First-principles data

Calculations on Cu3BS4 [I-42m] with Boltzmann equation in r2SCAN+rVV10 yield a relative coherence contribution to the lattice thermal conductivity at 300 K (BTE, r2SCAN) of 0.98 % and a ⟨Γ/ω⟩ (phonon BTE, r2SCAN, 300 K) of 1.24 %.

Calculations on V6Mo5Fe(001) [Immm] with DFT-r2SCAN yield a surface formation energy of 2.78 J/m².

With G₀W₀@r2SCAN, we obtain for Sc2Ni3Si [R-3m] an inelastic lifetime τ of 2 eV electrons in the G0W0 approximation of 3.9 fs, a λ_IMFP of electrons at an energy of 2 eV (G0W0) of 1.1 nm, a λ_IMFP of electrons at an energy of 5 eV (G0W0) of 0.4 nm, a hot-hole lifetime at 2 eV (G0W0) of 5.6 fs and a hole IMFP at 2 eV (G0W0) of 1.01 nm.

Calculations on Cs3P7 [P41] with DFT-r2SCAN yield a shear modulus G of 5 GPa and an E-modulus of 14 GPa.

With DFT-r2SCAN, we obtain for LaNb2Ge2 [I4/mmm] a volume of 20.9 Å³ per atom.

Calculations on YVO4 [I41/amd] (temperature: 300) with DFT-HSE06 yield a largest principal value of the lattice thermal conductivity tensor at 300 K (HSE06, phonon BTE) of 11.41 W m⁻¹ K⁻¹, a κL,avg (300 K, isotopically pure, BTE, HSE06) of 8.95 W m⁻¹ K⁻¹, a four-phonon scattering fraction for heat-carrying phonons at 300 K (BTE, HSE06) of 7.2 %, a thermal-conductivity-weighted median phonon mean free path at 300 K from HSE06 BTE calculations of 22.0 nm, an a-axis lattice thermal conductivity at 300 K (BTE, HSE06) of 7.70 W m⁻¹ K⁻¹ and a κL along b at 300 K (BTE, HSE06) of 7.70 W m⁻¹ K⁻¹. When it is measured, the thermal conductivity is 8.9 W/(m K) (in the basal plane, 295 K, quasi-one-dimensional flash method).

With DFT-r2SCAN, we obtain for spinel MnCr2S4(100) (remark: may be polar) a surface formation energy of 0.86 J/m².

Calculations on K2MnSe2 [Ibam] with DFT-HSE06 yield a calculated minimum direct band gap of 3.33 eV and a calculated band gap in the presence of spin-orbit coupling of 3.17 eV.

Calculations on K2Zn3SnP4 [Cm] with r2SCAN+rVV10 yield a bulk modulus B of 49 GPa.

Calculations on CaSeO4 [I41/a] with full matrix elements in PBEsol, on HSE06's bands yield a μn computed using full matrix elements of 40 cm²/(V s).

Calculations on SrNdAlO4(110) [I4mm] with DFT-r2SCAN yield a surface formation energy of 1.41 J/m².

Calculations on the (102) surface of Be2GeSiP4 [I-4] with r2SCAN+rVV10 yield a surface formation energy of 1.38 J/m².

With DFT-r2SCAN, we obtain for Ag2HgSnTeS3(001) [Cm] (remark: may be polar) a surface formation energy of 0.70 J/m².

With DFT-r2SCAN, we obtain for Ca2Au3In4Si2 [Cmmm] a bulk modulus B of 74 GPa.

Calculations on K2AgSb [Cmcm] with AMSET without the carriers' screening of phonons (r2SCAN's bands fitted to HSE06's, with spin-orbit coupling) yield a fraction of electron scattering due to polar phonons in the pure crystal at 600 K of 98 %, an AMSET n-type PF_best/PF_worst at 600 K and the optimal doping for the best axis of 4.5, an AMSET power factor at 600 K and optimal electron doping along the most favourable axis of 9.6 μW/(cm K²), an electrical conductivity at an electron concentration of 10¹⁹ cm⁻³ and 600 K (AMSET) of 28 S/cm and an electron mobility at n = 10¹⁹ cm⁻³ and 600 K (AMSET) of 17 cm²/(V s).

With r2SCAN+rVV10, we obtain for Hf2Fe7 [C2/m] a net spin moment of 1.73 μB/atom.

Calculations on MnCoGa(103) [I4mm] with DFT-r2SCAN yield a surface formation energy of 1.76 J/m².

With DFT-r2SCAN, we obtain for TiAg3 [P4/nmm] a volume of 17.2 Å³ per atom.

Calculations on Li6TeO6 [R-3] with DFT-HSE06 yield a calculated band gap of 5.04 eV.

With r2SCAN+U, we obtain for NiAlW2O8 [P1] a thermal-conductivity-weighted median phonon mean free path Λ50 at 300 K (Boltzmann transport, r2SCAN with Hubbard U) of 65.9 nm and a four-phonon scattering fraction for heat-carrying modes at 300 K from the Boltzmann transport equation with r2SCAN+U of 2.2 %.

Calculations on wurtzite-stannite Cu2CdGeS4 [Pmn21] with TASK yield a calculated difference between the minimum direct gap and the fundamental gap with the TASK functional of 0.00 eV.

With r2SCAN, for the best-conducting or the mean polarisation, we obtain for YPtGa [Pnma] (wavelength: 633, thickness: 10) (remark: above a zero of ε1 at 2.42 eV that is too damped to count) a lowest plasmon energy for the most conductive or the average polarisation of 14.08 eV.

With DFT-r2SCAN, we obtain for Li2MnSnO4 [Pc] (remark: without LO-TO splitting) a highest optical phonon frequency at Γ of 658 cm-1.

With a learned potential, in random cells that it relaxed and DFT didn't, we obtain for Sc3TiN4 [Cmmm] (pair: Sc Ti) a MLFF-predicted energy of ordering for MLFF-relaxed structures not relaxed in DFT of 1 meV atom⁻¹.